GW (G₀W₀@PBE) gives Al1 Ga1 N2 (space group P3m1) (+2% biaxial strain in (11-20), no Poisson relaxation) a theoretical Eg (direct) of 3.845 eV.
PBE predicts that zinc tin nitride (space group R3m) (+2.25% biaxial strain parallel to (11-20)) has a strain energy of 9.993 meV atom⁻¹ and a mean biaxial stress (tension positive) of 5.088 GPa.
PBE predicts that Bi2 Fe1 Lu1 O6 (space group R3) has a cell volume per atom of 14 Å3/atom.
LDA gives CoB (space group Pnma) (at 20 GPa) a cell volume per atom of 7 Å3/atom. In the lab, CoB (Pnma) at ambient pressure shows a volume of 7.86 Å³/atom (diffraction).
PBE+U predicts that VIr2O6 (space group P42/mnm) has a net magnetic moment μ of 0.0 μ_B/atom.
HSEsol predicts that C40 chromium disilicide (uniaxial strain ε = -1.2% along [0001]) has a theoretical Eg (direct) of 1.559 eV. In the lab, unstrained CrSi2 (P6222) shows a smallest direct gap of 0.67 eV (optical absorption).
PBE predicts that α-BiBO (+0.75% biaxial strain parallel to (100)) has a lowest optical phonon frequency at Γ (imaginary shown as negative) of 107.3 1/cm.
PBE predicts that beta-K2SO4-type barium orthosilicate (remark: doubtful: it includes the strain energy of another functional's geometry) has a formation enthalpy of -3.0 eV/atom. As measured, it has a formation enthalpy of -549.03 kcal/mol (298 K).
HSE06@PBE gives Mo3 S8 W1 (space group Pmm2) (-1% biaxial strain parallel to (010)) a theoretical Eg (direct) of 1.859 eV.
Stillinger-Weber (force field) predicts that Cd1 Hg3 Se4 (space group P-43m) (-1% biaxial strain parallel to (001)) (remark: without LO-TO splitting) has an ω_max(Γ) of 235 1/cm.
PBEsol predicts that Co8 Fe2 Mn1 Pt1 (space group Pmm2) has a density of electronic states g(E) within roughly 0.4 eV on either side of the Fermi level of 1.330 states/eV per atom, a near-EF spin polarization of -13.17 % and a largest on-site spin moment of 2.584 Bohr magnetons.
PBEsol gives SrLaInO4 (space group I4mm) a cell volume per atom of 15 Å3/atom.
MACE-MPA-0 (machine-learned potential) gives Gd3La3Ga2O10 (space group Fmm2) a cell volume per atom of 15 Å3/atom.
r2SCAN gives Cd2 Se1 Te1 (space group P-4m2) (-3.6% biaxial strain parallel to (110)) a perpendicular strain ε⊥ along the (110) normal of 4.832 %.
LDA predicts that hcp elemental silver (-3% biaxial strain in (0001), no Poisson relaxation) (remark: without LO-TO splitting) has an ω_max(Γ) of 208 1/cm.
MACE-MPA-0 (machine-learned potential) gives Ag3 As1 O3 (space group R3c) a cell volume per atom of 15 Å3/atom.
PET-OMat-S (machine-learned potential) gives Nb2 Se6 Zn1 (space group P42/mnm) a cell volume per atom of 24 Å3/atom.
PBE gives ZrTi3O8 (space group Cm) a cell volume per atom of 13 Å3/atom.
PBEsol gives In1 N2 Sc1 (space group P-4m2) (+0.5% biaxial strain parallel to (001)) (remark: without LO-TO splitting) an ω_max(Γ) of 583 1/cm.
PET-MAD-S 1.6 (machine-learned potential) predicts that C5 Si4 Zr1 (space group P3m1) has a cell volume per atom of 11 Å3/atom.
PBE predicts that Ag1 Br2 Na1 (space group P3m1) has a formation enthalpy of -1.0 eV/atom.
r2SCAN gives a two-dimensional crystal of Ge2 S5 Sc2 a theoretical Eg (direct) of 1.240 eV.
r2SCAN predicts that hexagonal tungstic oxide (space group P6/mmm) (at 6 gigapascals) has an orientationally averaged effective hole mass (harmonic average) of 1.839 m_0.
HSE06 gives Ga1 I1 Mn1 Te2 (space group P2/m) a theoretical band gap of 0.4 eV.
MACE-MPA-0 (machine-learned potential) predicts that indium monoselenide (space group Pnma) has a formation enthalpy of -0.4 eV/atom. When InSe (phase not stated) is measured, the formation enthalpy is -118 kJ/mol (298.15 K).
LDA gives CsCl-type MnHg (space group Pm-3m) a cell volume per atom of 16 Å3/atom. As measured, MnHg (Pm-3m) has a volume of 18.38 Å³/atom (diffraction).
Stillinger-Weber (force field) gives Cd1 Hg2 Se3 (space group P3m1) a cell volume per atom of 28 Å3/atom.
BLYP gives Pb6 S3 Se2 Te1 (space group P4/mmm) (at 2 gigapascals) a theoretical band gap of 0.4 eV.
MACE-MPA-0 (machine-learned potential) predicts that Mg1 S8 Y4 Zn1 (space group F-43m) (uniaxial strain ε = +0.75% along [111]) has a strain energy of 0.313 meV atom⁻¹ and a uniaxial stress (+ tensile, − compressive) of 0.550 GPa.
rVV10 predicts that Si4 Ti3 W1 (space group Pm) has a formation enthalpy of -0.5 eV/atom.
RPBE gives IrPtSi2 (space group Pmn21) (remark: doubtful: it includes the strain energy of another functional's geometry) a formation enthalpy of -0.7 eV/atom.
HSE06@PBE predicts that yttrium orthoaluminate (space group Imma) (uniaxial strain ε = -0.75% along [001]) has a theoretical band gap of 6.4 eV.